Calculated properties

## MgAs2O6 (P-31m)
DFT-HSE06 results
calculated Eg: 5.2 eV

## In4BPAs4 (Imm2)
DFT-r2SCAN results
calculated Eg: 0.0 eV

## NbMo5PtIr (Pmm2)
HSE12s+SOC results
calculated Eg: 0.0 eV

## Zn3SSe2 (I-4m2), +2.4% biaxial strain in the (001) plane
PBEsol+D3 results
calculated Eg: 1.4 eV

## Al5P2As2Sb (R3m), at 6 GPa
PBE0 results
calculated Eg: 1.3 eV

## PtCu3 (Pm-3m), +2% uniaxial deformation along [110]
DFT-PBEsol results
calculated Eg: 0.0 eV
observed: unstrained PtCu3 (ordered L1_2, Pm-3m): band gap 0 eV (metallic, no gap)

## RuTiAl (I4mm), +4.5% [110]/[001] shear strain
HSE12 results
calculated Eg: 0.0 eV

## Sc2MoGa5 (I4mm)
DFT-HSE06 results
calculated Eg: 0.0 eV

## TiSiO4 (I-4), biaxially strained by +1.5% in the (001) plane
DFT-r2SCAN results
calculated Eg: 4.5 eV

## chalcopyrite MgSiAs2, at a pressure of 1 GPa
DFT-HSE06 results
calculated Eg: 1.8 eV
observed: MgSiAs2 (I-42d) at ambient pressure: optical gap 1.83 eV (at an unstated temperature)

## In2GaF5 (I4mm)
GW (G₀W₀@r2SCAN) results
calculated Eg: 4.8 eV

## ThNBr (P4/nmm), -1% biaxial strain in the (001) plane
DFT-HSE06 results
remark: doubtful: it relaxed to a cell whose proportions differ from the given one's by over 8%
calculated Eg: 3.8 eV

## ordered MgSe0.5Te0.5 (I-42d), biaxially strained by +0.75% in the (100) plane
DFT-r2SCAN results
calculated Eg: 3.0 eV

## B4P2AsSb (Amm2), at a pressure of 7.5 GPa
DFT-HSE06 results
calculated Eg: 1.2 eV

## ZnO, +1% uniaxial deformation along [1-100]
WC results
calculated Eg: 0.7 eV
observed: unstrained ZnO (hexagonal, P63mc): band gap 3.3 eV

## Au7Co (Fm-3m)
HISS results
remark: not the ground state
calculated Eg: 0.0 eV

## MgCuAl4 (C2/m)
MS2 results
calculated Eg: 0.0 eV

## Cd2HgZnSe4 (I-4)
DFT-HSE06 results
calculated Eg: 1.2 eV

## LaNbSe4 (C2/c)
DFT-HSE06 results
calculated Eg: 0.3 eV

## Cu5Sn (F-43m)
r2SCAN+SOC results
calculated Eg: 0.0 eV
observed: Cu5Sn (phase not stated): band gap 0 eV (metallic, no gap)

## La2Ir2Ni (Immm), biaxially strained by +3% in the (001) plane
DFT-HSE06 results
calculated Eg: 0.0 eV

## Fr2AgAsCl6 (Fm-3m)
DD-RSH-CAM results
calculated Eg: 3.0 eV

## CdSnPAs (I212121)
DFT-HSE06 results
calculated Eg: 0.7 eV

## BaMgO2 (P4/nmm)
DD-RSH-CAM results
calculated Eg: 5.6 eV

## CdZrSeO6 (P312)
B1WC results
calculated Eg: 2.9 eV

## Ba2AlTaO6 (Fm-3m), on the lattice of Sr2AlTaO6
HSEsol results
calculated Eg: 5.2 eV

## AlN (F-43m), +2.25% [110]/[001] shear strain
DD-r2SCANH results
calculated Eg: 5.4 eV
observed: unstrained AlN (zincblende, F-43m): band gap 5.34 eV

## C15 TiCo2 (Fd-3m), (110) in-plane biaxial strain of +3%, no out-of-plane cell relaxation
MS-PBEl results
calculated Eg: 0.0 eV

## SrTiP2O8 (C2/m)
DFT-PBEsol results
calculated Eg: 2.7 eV
observed: SrTiP2O8 (phase not stated): optical gap 3.6 eV (UV absorption edge, UV-Vis absorption)

## SrCo2Ge2 (I4/mmm)
HSEsol results
calculated Eg: 0.0 eV

## 1T-MnSe2 (P-3m1), biaxially strained by +1.5% in the (0001) plane
r2SCAN+rVV10+SOC results
calculated Eg: 0.0 eV

## TaWGeSi3 (P4mm), biaxially strained by +0.8% in the (100) plane
DFT-HSE06 results
calculated Eg: 0.0 eV